First-principles data

According to DFT (PBEsol), Cs3SO4F [P-43m] has a formation energy from the elements of -2.12 eV per atom. According to HISS, LaFeC2 [Cc] (on the lattice of CeFeC2) has a maximum site-projected spin moment of 1.831 Bohr magnetons. At the rVV10 level, orthorhombic C2H6Cl5SeTa [Cmc2_1] shows a V/N of 17.0 Å³ per atom. At the rVV10 level, triclinic C20H12N4NiS8 [P-1] (at p = 3 GPa) shows a magnetization M of 0.01 μ_B/atom. According to WC, NbPt [Pm-3m] has a reflectance R at λ = 589 nm of 68.27 %, a refractive index at 589 nm of 1.186, an extinction coefficient k at 589 nm of 3.189, a refractive index at 193 nm of 1.484 and an extinction coefficient k at 193 nm of 2.424. According to DFT (PBEsol), SrAuBi [I41md] has a V/N of 30.1 Å³ per atom. In the lab, SrAuBi (P63/mmc) shows a volume of 28.80 Å³/atom (diffraction). At the DFT (r2SCAN) level, rhombohedral TiNb2Ru4Al [R-3m] (R-3m atomic arrangement with 50% mixed pairs) shows a N(E) within ~0.4 eV of EF of 0.494 states/eV per atom and an energy measured from that of the R-3m ordering with an unlike-pair fraction of 100% of 15.30 meV per atom. According to DFT (r2SCAN), trigonal RuIr [P-3m1] (biaxial ε∥ = -3%, (0001) plane) has an average vF of 5.590 10⁵ m/s, a ΔE vs. the undeformed cell of 61.42 meV per atom and an average in-plane normal stress (+ tensile, − compressive) of -25.49 GPa. At the PET-MAD-S 1.6+D3(BJ) (machine-learned potential) level, rhombohedral Li8SF6 [R-3] shows a V/N of 10.2 Å³ per atom. According to DFT (r2SCAN), Y2Si2O7 [P21/m] (+2.25% shear strain between [001] and [010]) has a me* of 0.49 m_0. At the rVV10 level, rhombohedral Xe [R-3m] (at p = 4 GPa) shows a ΔH relative to FCC of -0.20 meV per atom. At the DFT (PBEsol) level, monoclinic ScGaInYN4 [Pm] shows a transverse elastic wave velocity in the polycrystal of 2.879 km/s and a ΘD (elastic) of 394.6 K. According to DFT (PBEsol), tetragonal K3NbO4 [I-42m] has a V/N of 21.4 Å³ per atom. According to HSEsol+SOC, hexagonal TaNbPd6 [P-6m2] (under biaxial strain of +2% in the (11-20) plane, other dimensions fixed) has a calculated VBM–CBM gap of 0.00 eV. According to DFT-LDA, trigonal SnPt2S3Se3 [P3m1] has a me* of 0.45 m_0. At the N12 level, Zr3Pt [Cmcm] shows a formation energy from the elements of -0.55 eV per atom. According to DFT (r2SCAN), orthorhombic Ba2CaAu [Pmmn] (biaxial ε∥ = -0.8%, (100) plane) has a unit-cell parameter a of 4.285 Å, a b of 11.23 Å, a unit-cell edge length c of 7.387 Å, a calculated density of 4.781 g/cm3, a mean NN distance of 3.169 Å and a shortest Ca nearest-neighbour distance of 2.954 Å. According to mBJ, monoclinic SnF4 [C2/c] (at p = 4 GPa) (remark: doubtful) has a hole effective mass (harmonic mean over directions) of 4.427 m_0. According to DFT (r2SCAN), tetrataenite (NiFe) (uniaxial [100] strain of -1.5%) (remark: not the ground state) has a N(E) within ~0.4 eV of EF of 0.816 states/eV per atom, a degree of spin polarisation around EF of -3.40 % and a maximum site-projected spin moment of 2.924 Bohr magnetons. Experimentally, unstrained NiFe (alloy, Fm-3m) has an ordered moment of 2.6 μB (for Fe, neutron diffuse scattering). According to mBEEF, trigonal PtCu3Al6 [P3m1] (remark: doubtful: it includes the strain energy of another functional's geometry) has a formation energy from the elements of -0.48 eV per atom. At the PET-MAD-S 1.6 (machine-learned potential) level, CdSiN2 [I-42d] (-2.4% biaxial strain in the (001) plane) shows a V/N of 11.6 Å³ per atom. At the TPSS level, D019 Co3Mo shows a V/N of 11.3 Å³ per atom. Measurements on it find a volume of 11.69 Å³/atom (diffraction). According to hybrid DFT (HSE06), monoclinic Ba5Hg [C2/m] has a bulk elastic modulus of 10 GPa. According to PET-OMAD-S (machine-learned potential), hexagonal CaPdO3 [P6_3mc] (remark: doubtful: the cell is unstable against strain in DFT) has a second-order elastic constant C11 of 73.23 GPa, a second-order elastic constant C12 of 23.68 GPa, a second-order elastic constant C13 of 15.13 GPa, a second-order elastic constant C33 of 259.3 GPa and a second-order elastic constant C44 of -43.32 GPa. At the hybrid DFT (HSE06) level, Ti3VC2P2 [P-6m2] (P-6m2 order with 20% unlike pairs) shows a N(E) within ~0.4 eV of EF of 0.330 states/eV per atom. According to hybrid DFT (HSE06), FeNiSi [P63/mmc] has a N(E) within ~0.2 eV of EF of 0.283 states/eV per atom, a degree of spin polarisation around EF of -40.57 % and a maximum site-projected spin moment of 3.186 Bohr magnetons. According to DFT (r2SCAN), Ba4IrSe6 [R-3c] has a formation energy from the elements of -1.73 eV per atom. At the hybrid DFT (HSE06) level, tetragonal Cd2SeTe [P-4m2] shows a calculated VBM–CBM gap of 1.04 eV. According to rev-vdW-DF2, rhombohedral InGeTe3 [R-3] has a formation energy from the elements of -0.16 eV per atom. At the hybrid DFT (HSE06) level, tetragonal CoPtNi2Si4 [I4mm] (biaxial ε∥ = +1.2%, (001) plane) shows a V/N of 12.0 Å³ per atom. At the SCAN level, cubic BaCaRuGaO6 [F-43m] (remark: not the ground state; doubtful) shows a hole effective mass (harmonic mean over directions) of 1.903 m_0. According to HSE06@PBE, trigonal ZrSiC2 [P3m1] (biaxial ε∥ = -0.75%, (0001) plane) has a calculated lowest direct band-gap energy E_dir of 0.819 eV.